Simulation summary

rhombohedral Ru2CoCu4Al (R3m, No. 160), substitutional palladium impurity at the ruthenium site (next to 3 Al, 1 Co, 7 Cu and 3 Ru), site fraction 1/8 | MVS | density of states within about 0.4 eV of the Fermi level 0.558 states/eV per atom | spin polarisation near the Fermi level -26.93 % | net spin moment of the cell 13.51 μB | largest spin moment on one atom 2.105 μB
rhombohedral GaAl5Sb6 (R3, No. 146) | HSE06 | calculated widest gap near the Fermi level 1.373 eV | calculated gap between filled and empty levels 1.373 eV
cubic Nb3Au (Pm-3n, No. 223), substitutional zirconium impurity at the niobium site, site fraction 1/24 | r2SCAN | lattice constant a 5.229 Å | mean distance from the doped site to its 14 nearest neighbours 3.069 Å | change in volume per atom 0.735 %
(010)-oriented monoclinic Pd5Au surface (C2/m, No. 12), 16.6-Å-thick slab | r2SCAN+SOC (remark: doubtful: it includes the strain energy of another functional's geometry) | surface energy 1.8 J/m²
anti-B-sesquioxide-type Mg3N2 (C2/m) | HISS | calculated smallest direct gap 3.483 eV [measured: Mg3N2 (Ia-3): band gap 2.8 eV]
D0c Pt3Al, substitutional silver impurity at the aluminum site, site fraction 1/8 | r2SCAN | density of states within about 0.4 eV of the Fermi level 0.633 states/eV per atom
Ca2Hf3ZrIr4 (C222) | BEEF-vdW | volume 23 Å³ per atom
(111)-oriented cubic Cs2PoI6 surface (Fm-3m, No. 225), 13.5-Å-thick slab | BLYP+D3(BJ) | surface energy 0.2 J/m²
(001)-oriented monoclinic FeAs4 surface (C2/m, No. 12), 18.6-Å-thick slab | rev-vdW-DF2 | work function 4.9 eV
trigonal Y3PdAg2 (P-3m1, No. 164), substitutional lithium impurity at the palladium site, site fraction 1/6 | PBEsol | substitution energy 1.7 eV
Ti4Co7Ge6 (Im-3m), Sb substituting for Co (6-fold site), 1 in 14 | PBEsol | density of states within about 0.4 eV of the Fermi level 0.980 states/eV per atom | spin polarisation near the Fermi level 3.51 % | largest spin moment on one atom 0.076 μB
trigonal CsRbHgF6 (P3m1, No. 156), neutral hydrogen interstitial defect, 27-site supercell, all Δμ = 0 relative to the elemental phases | PET-MAD-S 1.6 (machine-learned potential) | defect formation energy -3.1 eV
trigonal CaRu2O6 (P-31m, No. 162), neutral oxygen monovacancy, periodic cell with 27 atoms | r2SCAN | net spin moment of the cell 6 μB
trigonal Ga3PAs2 (P3m1, No. 156), substitutional tellurium impurity at the phosphorus site (site 2 of 2), Te doping level: 25% | r2SCAN (remark: doubtful) | net spin moment of the cell 0.222 μB | largest spin moment on one atom 0.042 μB
monoclinic Rb2CaBr4 (C2/m, No. 12) | LDA | transverse speed of sound in a polycrystal 1.780 km/s | elastic Debye temperature 185.2 K
Nb2GaN (P63/mmc), (10-10) surface, 10.8 Å film | PBEsol | mean distance to the nearest neighbour 2.268 Å | distance between the film's outermost nuclei 9.518 Å | shortest distance between two atoms 2.086 Å
SrAlGaS4 (I222) | HSE12 | hole mass (harmonic mean over directions) 0.833 m_e | energy of mixing from SrAl2S4 and SrGa2S4 in the I422 structure 0.745 meV/atom
trigonal AuAgCuIn (P3m1, No. 156) | r2SCAN | density of states within about 0.2 eV of the Fermi level 0.292 states/eV per atom
W2S3Se (Pc), sheet, 1 layer | rVV10 | cleavage energy 0.5 J/m²
SrBi2S4 (R-3m), Sn substituting for Bi, 1 in 8 | rMGGAC | net spin moment of the cell 1 μB | largest spin moment on one atom 0.386 μB
orthorhombic Ba3Sr5S8 (Amm2, No. 38) | HSE06 | volume 29 Å³ per atom
MoSe2 (Pa-3) | PBEsol | density of states within about 0.4 eV of the Fermi level 0.622 states/eV per atom | spin polarisation near the Fermi level -12.17 % | largest spin moment on one atom 1.530 μB
Sc4RhPt2Zn (R-3m), (10-10) surface, 5.3 Å film | r2SCAN | work function 3.4 eV
(001)-oriented monoclinic PbSeO4 surface, 7.0-Å-thick slab | rev-vdW-DF2 (remark: doubtful: it includes the strain energy of another functional's geometry) | surface energy 0.4 J/m²
cubic MgScAu2 (Fm-3m, No. 225), neutral magnesium-on-gold antisite defect, 64-site supercell, all Δμ = 0 relative to the elemental phases | HSE06 (remark: doubtful: it includes the strain energy of another functional's geometry) | defect formation energy 1.2 eV
hexagonal LaPdCd (P-62m, No. 189) | PBEsol | calculated band gap 0.0 eV
O1-NiO2 (P-3m1), Cr substituting for Ni, 1 in 9 | LDA (remark: doubtful) | calculated widest gap near the Fermi level 0.240 eV
La2H5 (I41/amd), neutral H interstitial, 28-atom cell | mBEEF | density of states within about 0.4 eV of the Fermi level 0.151 states/eV per atom
cubic B4AsP3 (P-43m, No. 215) | LAK | onset of strong absorption (10 per μm) 3.813 eV | reflectance at 589 nm 25.47 % | refractive index at 589 nm 3.038 | extinction coefficient at 589 nm 0.009 | refractive index at 193 nm 4.892 | extinction coefficient at 193 nm 3.695
Mg6YAg4 (P-6m2) | GAM | density of states within about 0.4 eV of the Fermi level 0.436 states/eV per atom
Ta4FeZn (P4/mcc), (101) surface, 3.9 Å film | r2SCAN | mean distance to the nearest neighbour 2.436 Å | distance between the film's outermost nuclei 3.074 Å | shortest distance between two atoms 2.227 Å
monoclinic CuAlSSe (Cc, No. 9) | LDA | hole mass (harmonic mean over directions) 0.477 m_e